Computed values

With r²SCAN+rVV10, we obtain for LiKSiF6 in F-43m, #216 a volume of 12.0 Å³ per atom. With DFT-r2SCAN, we obtain for Nb3ZnNaO9 in R-3, #148 a volume of 12.0 Å³ per atom. Calculations on CuBiO2 in P2_1/m, #11 with DFT-r2SCAN yield a volume of 16.1 Å³ per atom. With DFT-PBE, we obtain for Ga3Ir in Pnma, #62 a volume of 16.7 Å³ per atom. Calculations on PbNiLa in P-6m2, #187 with DFT-r2SCAN yield a volume of 24.6 Å³ per atom. With DFT-r2SCAN, we obtain for PbGeS2 in R-3m, #166 a volume of 23.1 Å³ per atom. Calculations on VZnKO4 in I-4, #82 with DFT-r2SCAN yield a volume of 17.8 Å³ per atom. With DFT-r2SCAN, we obtain for BaGa2Si2O8 in C2/c a volume of 14.8 Å³ per atom. Experimentally, it has a volume of 14.66 Å³/atom (diffraction). Calculations on cesium tetrafluoroaluminate in I4_1/a, #88 with DFT-r2SCAN yield a volume of 19.8 Å³ per atom. Experiment gives CsAlF4 (P-62m) a volume of 16.12 Å³/atom (diffraction). With DFT-r2SCAN, we obtain for CoKRbH5 in Pmmm, #47 a volume of 15.1 Å³ per atom. Calculations on TlCdK in P4/nmm, #129 with rev-vdW-DF2 yield a volume of 34.3 Å³ per atom. With DFT-r2SCAN, we obtain for Rb2BiReO6 in R3m a volume of 20.6 Å³ per atom. Calculations on PbIrNaH6 in P4/nmm, #129 with DFT-r2SCAN yield a volume of 11.4 Å³ per atom. With DFT-r2SCAN, we obtain for lithium aluminum bromide in I-4, #82 a volume of 31.9 Å³ per atom. Calculations on MgLi2S2 in P-3m1, #164 with DFT-HSE06 yield a volume of 16.0 Å³ per atom. With DFT-r2SCAN, we obtain for IrLaAs in I4_1md, #109 a volume of 22.2 Å³ per atom. With r²SCAN+rVV10, we obtain for Zn2Ba in Fd-3m, #227 a volume of 24.5 Å³ per atom. With DFT-r2SCAN, we obtain for KAu(IO3)4 in C2 a volume of 16.3 Å³ per atom. With DFT-r2SCAN, we obtain for Be2Pt3Dy in P6/mmm, #191 a volume of 14.8 Å³ per atom. With DFT-r2SCAN, we obtain for MgBa2Si in P4/nmm, #129 a volume of 37.0 Å³ per atom. With DFT-r2SCAN, we obtain for Lu5BCF in P-3m1, #164 a volume of 19.4 Å³ per atom. Calculations on InZnSbTe in R3m, #160 with r²SCAN+rVV10 yield a volume of 31.6 Å³ per atom. With DFT-r2SCAN, we obtain for NaAlSe2 in I-42d a volume of 26.2 Å³ per atom. As measured, NaAlSe2 (C2/c) has a volume of 24.88 Å³/atom (diffraction). Calculations on tetragonal leucite (AlKSi2O6) with r²SCAN+rVV10 yield a volume of 14.4 Å³ per atom. Experimentally, AlKSi2O6 (I41/a) has a volume of 14.43 Å³/atom (diffraction). Calculations on Ba2AsH in P-3m1, #164 with DFT-r2SCAN yield a volume of 33.2 Å³ per atom. Calculations on ZnCu2SiTe4 in Amm2, #38 with r²SCAN+rVV10 yield a volume of 26.3 Å³ per atom. With DFT-r2SCAN, we obtain for FeYSi2 in Cmcm, #63 a volume of 16.8 Å³ per atom. With rev-vdW-DF2, we obtain for Bi2SrLiI in P4/nmm, #129 a volume of 30.8 Å³ per atom. Calculations on Be2CuCo in I4/mmm, #139 with DFT-PBEsol yield a volume of 8.8 Å³ per atom. With DFT-r2SCAN, we obtain for Li3AlF6 in C2/m a volume of 9.9 Å³ per atom. Calculations on CuCaTeF in P4/nmm, #129 with DFT-r2SCAN yield a volume of 18.8 Å³ per atom. With optB86b-vdW, we obtain for Ag3Na2CsP2 in R-3m, #166 a volume of 24.3 Å³ per atom.